Calculated properties

- Be4B [P4/nmm]: BLYP elastic constant C33 305 GPa, elastic constant C44 162 GPa, elastic constant C66 107 GPa
- hexagonal B12Ga3IK3S12Sm [P6322]: PBEsol energy of formation -0.82 eV/atom
- half-Heusler HfPtSn: BLYP computed band gap 0.88 eV
- cesium silver antimony chloride double perovskite: PBEsol lattice constant a 10.573 Å; vs measured: a = 10.701 Å (powder X-ray diffraction)
- LiCa3OsO6 [R-3c]: r²SCAN longitudinal speed of sound 6.14 km/s, transverse speed of sound 3.46 km/s, Debye temperature 499 K
- Ca2AlTaO6 [P21/c]: HSE06+D3 computed band gap 5.98 eV
- cubic zirconium nitride: r²SCAN+D4 elastic constant C33 566 GPa, elastic constant C44 127 GPa, elastic constant C66 127 GPa; vs measured: C44 = 138 GPa (295 K, neutron scattering)
- Ruddlesden-Popper Ba3S7Zr2 [P42/mnm]: vdW-DF-cx energy of formation -2.01 eV/atom
- monoclinic CrF2 (chromium(II) fluoride) [P21/c]: r²SCAN0 spin moment of Cr 3.15 μB; vs measured: ordered moment = 3.96 μB (distorted rutile, for Cr)
- monoclinic Li(H2SeO3)(HSeO3) (lithium trihydrogen selenite) [Pc]: RPBE (remark: it relaxed far from the starting structure) lattice constant a 6.053 Å, lattice constant b 10.372 Å, lattice constant c 8.715 Å, cell angle β 127.21 degrees
- tetragonal neodymium vanadate: PBEsol energy of formation -3.06 eV/atom
- rocksalt strontium oxide: PET-OMAD, harmonic, on a structure that the potential relaxed and DFT didn't TO phonon at Γ 196 cm⁻¹; vs measured: zone-centre TO phonon = 229 cm⁻¹
- chalcopyrite silver indium selenide [I-42d]: rev-vdW-DF2 volume 28.3 Å³/atom; vs measured: volume = 27.27 Å³/atom (diffraction)
- α-dysprosium(III) sulfide: HSE06 volume 21.4 Å³/atom; vs measured: volume = 21.40 Å³/atom (diffraction)
- orthorhombic Ba2InSmTe5 [Cmc21]: optB88-vdW volume 37.0 Å³/atom; vs measured: volume = 35.76 Å³/atom (153 K, diffraction)
- cubic scandium oxide [Ia-3]: AM05 volume 11.8 Å³/atom; vs measured: volume = 11.89 Å³/atom (296 K, diffraction)
- Tl4Nb2S11 [P-1], on the r2SCAN+rVV10 structure: PBE0 computed band gap 2.52 eV
- magnesium aluminate spinel [Fd-3m]: LAK elastic constant C33 290 GPa, elastic constant C44 159 GPa, elastic constant C66 159 GPa; vs measured: C44 = 156.2 GPa (spinel, single crystal, 298 K, natural crystal, adiabatic, cation-disordered by quenching from about 1060 K, rectangular parallelepiped resonance)
- trigonal Te [P3121]: r²SCANh volume 37.4 Å³/atom; vs measured: volume = 33.94 Å³/atom (diffraction)
- ThCr2Si2-type As2LaPd2: HSE06+D3 Debye temperature 319 K; vs measured: Debye temperature = 261 K (ThCr2Si2 type, collapsed tetragonal, calorimetric)
- orthorhombic B11Ba4FO20 [Cmc21]: r²SCAN volume 12.1 Å³/atom; vs measured: volume = 12.04 Å³/atom (296 K, diffraction)
- YAH (yttrium orthoaluminate): r²SCAN+D3 lattice constant a 3.445 Å, lattice constant c 11.345 Å; vs measured: a = 3.68, c = 10.52 Å (diffraction)
- barringerite (diiron phosphide): OFR2 volume 10.8 Å³/atom; vs measured: volume = 10.77 Å³/atom (diffraction)
- samarium aluminate perovskite: RPBE volume 11.0 Å³/atom; vs measured: volume = 10.46 Å³/atom (diffraction)
- α-CsCl [Pm-3m]: HSE06 volume 36.4 Å³/atom; vs measured: volume = 34.84 Å³/atom (diffraction)
- rhombohedral Fe2LuO4 [R-3m]: r²SCAN+rVV10 spin moment of Fe 3.54 μB
- carobbiite (potassium fluoride), on the r2SCAN structure: CAM-B3LYP computed band gap 11.39 eV; vs measured: band gap = 10.7 eV (rocksalt)
- CdIn2S4 [Fd-3m]: B3LYP energy of formation -0.73 eV/atom
- α-Ti [P63/mmc]: vdW-DF2 lattice constant a 2.970 Å, lattice constant c 4.704 Å; vs measured: a = 2.95, c = 4.684 Å (α, hP2, 298 K)
- CdI2-type iron(II) iodide, on the r2SCAN+U+rVV10 structure: CAM-B3LYP computed band gap 5.23 eV
- Mg3Cd [P63/mmc]: PBE0 volume 21.8 Å³/atom
- hexagonal WC [P-6m2]: vdW-DF3-opt2 volume 10.4 Å³/atom; vs measured: volume = 10.38 Å³/atom (diffraction)